Q: What does LDA give for sodium hydride in Fm-3m, No. 225 (+1.2% uniaxial deformation along [001])?
A: The cell volume per atom is 13 Å³ per atom.
When unstrained NaH (Fm-3m) is measured, the volume is 14.53 Å³/atom (diffraction).